| Formula | Space group | Case | Method | Remark | Result | experimental value |
|---|---|---|---|---|---|---|
| Rb<sub>2</sub>TeCl<sub>4</sub>Br<sub>2</sub> | I4/mmm | - | SCAN | - | volume per atom 31.6 A^3/atom | - |
| tetragonal LaVO4 | I41/amd | -1% uniaxial strain along [100] | r2SCAN meta-GGA | - | volume per atom 15.1 A^3/atom | unstrained LaVO4 (P21/c): volume 13.90 Å³/atom (293 K, diffraction) |
| TaNbVWTe<sub>8</sub> | Cm | +4.5% biaxial strain in the (100) plane, other dimensions held | rVV10 | - | density of states within about 0.4 eV of the Fermi energy 0.628 states/eV per atom; spin polarization near the Fermi level -7.49 %; largest on-site spin moment 1.432 Bohr magnetons; strain energy 41.31 meV/atom; average in-plane stress (tensile positive) 4.898 GPa | - |
| Tl<sub>2</sub>CuCl<sub>2</sub>Br<sub>2</sub> | I4/mmm | +2% biaxial strain in the (110) plane, other dimensions held | vdW-DF-cx | - | density of states within about 0.2 eV of the Fermi energy 0.515 states/eV per atom | - |
| Na2CdSiSe4 | I-42m | - | vdW-DF-C09 | doubtful: it includes the strain energy of another functional's geometry | E<sub>form</sub> -0.72 eV per atom | - |
| Ba<sub>3</sub>In<sub>2</sub>O<sub>6</sub> | I4/mmm | -1.6% biaxial strain in the (001) plane | r2SCAN meta-GGA | - | median optical transition energy 8.351 eV; strain energy 6.558 meV/atom; average in-plane stress (tensile positive) -3.633 GPa | - |
| Mg<sub>2</sub>Zr<sub>2</sub>Pt<sub>3</sub> | R-3m | - | OFR2 | - | calculated bandgap energy 0.00 eV | - |
| Pt6Al8Si | R-3 | - | SCAN+rVV10 | doubtful: it includes the strain energy of another functional's geometry | E<sub>form</sub> -1.19 eV per atom | - |